A neutral Zr-on-Ta antisite (site 2 of 2) in HfZr3Ta2N6 (space group Cm) (36-atom cell) was studied in r²SCAN, where its DOS near EF (about ±0.4 eV) equals 0.317 states/eV per atom.

Within HSE, a hydrogen dopant on a titanium site (H_Ti) in antiferrodistortive strontium titanium trioxide (1 of 8 replaced) (remark: doubtful: the cell isn't fully relaxed) is found to have a calculated largest gap near EF of 2.196 eV, a calculated HOMO-LUMO gap of 0.000 eV, a total spin magnetic moment of the cell of 3 μB and a maximum site-projected spin moment of 0.435 μB. In the lab, undoped SrTiO3 (I4/mcm) shows a band gap of 3.2 eV (single crystal, 4.2 K, spectroscopic ellipsometry).

Au substituting for Fe in WFeCo2 (space group P4/mmm) (1 in 8) was studied in HSE, where its energy of substitution equals 0.95 eV.

the Nb3WC4 (11-20) surface (space group R-3m, No. 166) (t_film = 6.3 Å) was studied in GGA-PBEsol, where its work function equals 4.19 eV.